Calculated properties

* O8SnZn6 in Fm-3m: WC mean electron mass 0.21 electron masses
* OsPTi in P-62m: PET-OMat-S (machine-learned potential) volume 14.1 Å³ per atom
* CdCoF6Li in P-31c, ↑↓↑↓ spin stacking of (0001) planes: DFT (PBEsol) net moment 0.00 μB per atom
* rocksalt tantalum carbide in Fm-3m, -2% (001) biaxial strain: DFT (PBE) density of states within about 0.2 eV of the Fermi level 0.306 states/eV per atom, mean Fermi velocity 9.855 10⁵ m/s, energy relative to the unstrained cell 25.53 meV/atom, mean in-plane stress, positive in tension -19.07 GPa
* CuGaO2 in Cmmm, started as Cmmm (form 1): PBE+D4 (remark: doubtful: it includes the strain energy of another functional's geometry) energy of formation -1.09 eV per atom
* GePdPtSi in Pmn21: DFT (PBEsol) calculated band gap 0.00 eV
* CsInO2 in P63/mmc: DFT (PBEsol) lattice constant a 3.416 Å, lattice constant c 13.22 Å, density 6.950 g/cm³, mean distance to the nearest neighbour 2.433 Å
* scandium aluminate in R-3c: SevenNet-l3i5 (machine-learned potential) lowest optical phonon at the zone centre (negative if imaginary) -207.5 cm⁻¹
* zinc selenide in Fm-3m: DFT (PBEsol) volume 18.6 Å³ per atom [experimental value: ZnSe (F-43m): volume = 22.55 Å³/atom (diffraction)]
* TaReB4 in P-6m2: r²SCAN+rVV10 calculated band gap 0.00 eV
* CuHgCl4 in P-4m2: DFT (r2SCAN) (remark: doubtful) density of states within about 0.2 eV of the Fermi level 0.138 states/eV per atom, spin polarisation near the Fermi level -98.46 %
* D023 HfAl3 in I4/mmm: DFT (r2SCAN) volume 16.8 Å³ per atom
* Zn2SeTe in R3m: DFT (r2SCAN) density 5.465 g/cm³, mean distance to the nearest neighbour 2.504 Å, lattice constant a 4.171 Å, lattice constant c 20.41 Å, mean distance from the Zn site to its 4 nearest neighbours 2.555 Å
* ordered Ga0.75Al0.25As in I-42m, uniaxially strained by +3% along [100]: PBEsol+D3 mean electron mass 0.05 electron masses
* ZnY6SiN8 in Pm: DFT (PBE) calculated smallest direct gap 1.291 eV
* Sb2SrZn2 in P-3m1, at 4 GPa: DFT (PBEsol) density of states within about 0.2 eV of the Fermi level 0.042 states/eV per atom